Simulation summary

We ran r²SCAN on LaYAl2O6 [P4/mmm] and found that its conduction-band effective mass is 0.52 m0. When PbSi4C5 [R3m] is calculated with PBE+D3 (remark: doubtful: the gap is so narrow that the bands may be inverted), the conduction-band effective mass is 0.30 m0. We ran PET-OMAD-S (machine-learned potential) on GeYSbS4 [I-4m2] and found that its lowest ω_opt(Γ) (< 0 if imaginary) is -119.5 cm⁻¹. We ran PET-MAD-S 1.6 (machine-learned potential) on a 2D sheet of PbS and found that its lowest ω_opt(Γ) (< 0 if imaginary) is 28.91 cm⁻¹. We ran PBEsol on AgCuAl2 [P4mm] (uniaxial [100] strain of -1.5%) and found that its V/N is 15 Å³/atom. We ran PBE on Rb2PbSeSO6 [R-3m] (at the lattice parameters of Rb2CdSeSO6) and found that its calculated minimum vertical band gap is 3.247 eV. We ran PET-MAD-S 1.6 (machine-learned potential) on WRuO4 [Cmmm] (+2.4% biaxial strain parallel to (001), zero out-of-plane strain) and found that its elastic strain energy is 19.62 meV per atom and its mean in-plane stress σ_∥ (positive = tensile) is 11.34 GPa. We ran GFN1-xTB (tight binding) on BN [Fmm2] (under biaxial strain of -3.6% in the (010) plane) and found that its elastic strain energy is 90.01 meV per atom and its mean in-plane stress σ_∥ (positive = tensile) is -47.11 GPa. When Sn3Bi2 [Pn-3m] is calculated with r²SCAN (remark: doubtful), the density of states within about 0.2 eV of the Fermi energy is 0.291 states/eV per atom. Experimentally, Ga2O3 (corundum, R-3c) has a highest zone-centre phonon of 686.7 cm⁻¹ (film, Raman scattering). We ran PBEsol on α-Ga2O3 (remark: without LO-TO splitting) and found that its maximum zone-center phonon frequency (no LO-TO splitting) is 669 cm⁻¹. When MnFeCoNi5 [Pmm2] is calculated with r²SCAN (remark: doubtful: it includes the strain energy of another functional's geometry), the formation energy per atom is -0.1 eV/atom. When Al2PCl [R-3m] is calculated with PBEsol, the density of states within about 0.2 eV of the Fermi energy is 0.429 states/eV per atom and the avg. Fermi velocity v_F is 6.020 10⁵ m/s. We ran rSCAN on MoNiSi [F-43m] and found that its magnetic moment is 0.6 μ_B/atom. When WMoGe2Si2 [Amm2] (+3% biaxial strain parallel to (001), zero out-of-plane strain) is calculated with PET-OMAD-S (machine-learned potential), the elastic strain energy is 34.21 meV per atom and the mean in-plane stress σ_∥ (positive = tensile) is 12.13 GPa. We ran PBEsol on SnGeSb2Te5 [Cm] (-1% uniaxial strain along [001]) and found that its calculated bandgap energy is 0.0 eV. When SnPbSSe [Pm] (uniaxial [010] strain of -1.5%) is calculated with LDA, the conduction-band effective mass is 0.13 m0. We ran PET-OMAD-S+D3(BJ) (machine-learned potential) on In2Ga2SSe3 [R3m] (+1.6% biaxial strain parallel to (0001), zero out-of-plane strain) and found that its elastic strain energy is 4.229 meV per atom and its mean in-plane stress σ_∥ (positive = tensile) is 1.658 GPa. We ran PBE on C3Si [P6_3mc] and found that its formation energy per atom is 0.4 eV/atom. When Ba2CdGeO5 [Pmm2] is calculated with r²SCAN, the formation energy per atom is -2.1 eV/atom. When LiAg3Cl4 [P-43m] is calculated with PET-OMat-S (machine-learned potential), the V/N is 26 Å³/atom. When Ba2SnTiO6 [P4/mmm] (under biaxial strain of -1.6% in the (001) plane) is calculated with rigid-ion Morse (force field), the V/N is 13 Å³/atom. We ran PBE on MnZnPI [Cm] (under biaxial strain of +2.25% in the (010) plane) and found that its magnetic moment is 0.0 μ_B/atom. In experiments on Ag (P63/mmc), the volume is 17.81 Å³/atom (diffraction). We ran EAM (force field) on hexagonal close-packed Ag and found that its V/N is 17 Å³/atom. We ran optB88-vdW on WTaS4 [P-6m2] and found that its density of states within about 0.2 eV of the Fermi energy is 0.395 states/eV per atom. We ran LDA on SrPbHf2O6 [P4/mmm] (remark: doubtful) and found that its directionally averaged hole effective mass (harmonic mean) is 1.436 m0. When In2GaAlO6 [Cm] is calculated with LDA, the shortest O nearest-neighbour distance is 1.808 angstrom and the longest O bond length in the first coordination shell is 2.169 angstrom. We ran WC on Nowotny–Juza LiZnP (uniaxial [110] strain of +1.5%) and found that its conduction-band effective mass is 0.32 m0. When InAlSeTe [P3m1] (under biaxial strain of -0.8% in the (0001) plane) is calculated with GLLB-SC (remark: doubtful), the conduction-band effective mass is 0.45 m0. When Re2AgAl [P4/mmm] is calculated with r²SCAN, the formation energy per atom is 0.5 eV/atom. When NbMo3C2N2 [Pm] (under biaxial strain of -0.8% in the (010) plane) is calculated with LAK, the density of states within about 0.2 eV of the Fermi energy is 0.261 states/eV per atom. When NdMn2Cu3Pb [Pnma] is calculated with PBE, the cell parameter a is 8.691 angstrom, the unit-cell edge length b is 5.223 angstrom and the c-axis lattice parameter is 10.83 angstrom. In experiments on Mo6SnS8 (R-3), the volume is 18.54 Å³/atom (diffraction). We ran GFN1-xTB (tight binding) on Chevrel-phase Mo6SnS8 and found that its V/N is 19 Å³/atom.